Computed values

r2SCAN+rVV10 predicts that MoSn2S4Se2 in C2/m, monoclinic (+2% biaxial strain in the (001) plane) has a cell volume per atom of 23.3 Å³ per atom.
LAK predicts that HfZr2NiSi4 in Pm, monoclinic has a DOS within ~0.2 eV of EF of 0.499 states/eV per atom.
LDA (VWN) predicts that silicon sesquitelluride in P-31m, trigonal has a computed E_gap of 0.00 eV. Experimentally, Si2Te3 (hexagonal, P-31c) has a band gap of 1.89 eV.
r2SCAN+D3(BJ) predicts that C20H20F6O4PS12 in P-1, triclinic (at 1 GPa) has a DOS within ~0.4 eV of EF of 0.064 states/eV per atom.
MACE-MPA-0 (machine-learned potential) gives FePt6Au in I4/mmm, tetragonal a Debye temperature from elastic wave velocities of 253.8 K.
B3LYP gives lanthanum orthotantalate in Pbca, orthorhombic a computed E_gap of 4.29 eV.
r2SCAN meta-GGA predicts that InPbGaF6 in P312, trigonal (on the lattice of InCdGaF6) has a nearest-neighbor distance averaged over all atoms of 2.033 Å and an avg. NN distance at the Pb site (6 neighbors) of 2.399 Å.
PET-OMat-S (machine-learned potential) gives Ni2SSe in I-4m2, tetragonal a VRH shear modulus G of 15.67 GPa, a Young's modulus E in the Hill approximation of 44.50 GPa, a maximum phonon frequency at Γ (simulation cell) of 382.0 cm^-1, an energy relative to the P-4m2 ordering of 13.82 meV per atom and a Voigt-Reuss-Hill Poisson ratio ν_VRH of 0.420.
r2SCAN meta-GGA gives UGe3 in Pm-3m, cubic a cell volume per atom of 18.2 Å³ per atom. In the lab, UGe3 (Pm-3m) shows a volume of 18.60 Å³/atom (diffraction).
r2SCAN+SOC predicts that Np2Te5 in P4_2/nmc, tetragonal (+1.5% uniaxial strain along [110]) has a magnetic moment per atom of 0.90 Bohr magnetons per atom.
SevenNet-0 (machine-learned potential) predicts that Ti5Ni3 in P4/mmm, tetragonal has a frequency of the lowest Γ-point optical mode (negative values denote imaginary frequencies) of 62.26 cm^-1.
RPA@r2SCAN predicts that PoCl2 in P4/mmm, tetragonal (started as Pmmm) has a formation energy from the elements of -0.21 eV/atom.
DFT (PBEsol) gives NbPd9Au2 in I4/mmm, tetragonal a cell volume per atom of 15.1 Å³ per atom.
r2SCAN+rVV10 predicts that SnGeSTe in Pm, monoclinic (+3% uniaxial strain along [010]) has a longest Te bond length in the first coordination shell of 2.937 Å and an average lateral strain of -1.153 %.
N12 gives Ir2RhAl4 in R-3m, rhombohedral a DOS within ~0.2 eV of EF of 0.424 states/eV per atom.
LDA+U predicts that a sheet of VCl3 has a maximum local spin moment of 1.908 Bohr magnetons.
WC predicts that Mn2Pd3 in I4/mmm, tetragonal (spins up-up-down) has a magnetic moment per atom of 0.57 Bohr magnetons per atom.
DFT (PBEsol) gives RuAg2Cu3 in P3m1, trigonal a cell parameter a of 2.678 Å, a c lattice constant of 13.15 Å, a density of 10.31 g/cm³, a nearest-neighbor distance averaged over all atoms of 2.591 Å, a shortest Ag nearest-neighbour distance of 2.678 Å and a longest Ag bond length in the first coordination shell of 2.854 Å.
DFT (PBEsol) gives Pd4Sn2BiSb in F222, orthorhombic a formation energy from the elements of -0.23 eV/atom.
DFT (PBEsol) predicts that LaSeO in Cmce, orthorhombic has an E_onset (α = 10 μm⁻¹) of 1.790 eV, a R at 589 nm of 30.55 %, a n at 589 nm of 3.282, an imaginary refractive index (589 nm) of 0.752, a n at 193 nm of 2.463 and an imaginary refractive index (193 nm) of 1.587.
vdW-DF-C09 gives RbLiTiF6 in P312, trigonal a C33 of 39.79 GPa, a C44 of 16.08 GPa, a Voigt-Reuss-Hill Poisson ratio ν_VRH of 0.319, a longitudinal sound speed in the polycrystalline material of 4.068 km/s, a speed of sound (shear waves, polycrystal) of 2.099 km/s and a Debye temperature from elastic wave velocities of 279.0 K.
PET-MAD-S 1.6 (machine-learned potential) predicts that TaW3Cu2 in Cmmm, orthorhombic (+3% uniaxial strain along [010]) has a cell volume per atom of 15.2 Å³ per atom.
HSE06 hybrid DFT predicts that Ba2LaTaO6 in R-3, rhombohedral (+1.5% uniaxial strain along [1-100]) (remark: doubtful: the cells may differ in a second way, such as a distortion that only some of them made, so their differences needn't come from the stated change) has a computed E_gap of 5.07 eV.
MACE-MPA-0 (machine-learned potential) gives La2CoLiC in P4/mmm a C44 of 16.76 GPa, a Voigt-Reuss-Hill Poisson ratio ν_VRH of 0.318, a longitudinal sound speed in the polycrystalline material of 4.360 km/s, a speed of sound (shear waves, polycrystal) of 2.253 km/s and a Debye temperature from elastic wave velocities of 273.3 K.
r2SCAN meta-GGA predicts that Ru2CuAl6 in C2/m (+1.2% uniaxial strain along [100]) has a cell volume per atom of 13.8 Å³ per atom.
r2SCAN meta-GGA predicts that Ga2B3As3Sb2 in Imm2, orthorhombic has a DOS within ~0.2 eV of EF of 0.035 states/eV per atom.
r2SCAN+D3(BJ) gives Ti2SiSbTe2 in P-4m2, tetragonal a formation energy from the elements of -0.55 eV/atom.
HSE06 hybrid DFT predicts that K2MnFCl4 in P4/mmm has a magnetic moment per atom of 0.50 Bohr magnetons per atom.
WC predicts that UPAs in P4/nmm, tetragonal has a magnetic moment per atom of 0.43 Bohr magnetons per atom.
r2SCAN meta-GGA predicts that Rh2Pt3Cu2 in R3m, rhombohedral (at 16 GPa) has a computed E_gap of 0.00 eV.
r2SCAN+rVV10 gives NbCo6Ti5 in Cmmm, orthorhombic a DOS within ~0.4 eV of EF of 0.658 states/eV per atom, a spin polarisation near the Fermi level of 66.99 % and a maximum local spin moment of 1.440 Bohr magnetons.
DFT (PBEsol) gives diiron nitride in P-31m, trigonal (remark: doubtful) a formation energy from the elements of -0.20 eV/atom. In experiments on Fe2N (phase not stated), the formation enthalpy is -0.013 eV/atom (298 K).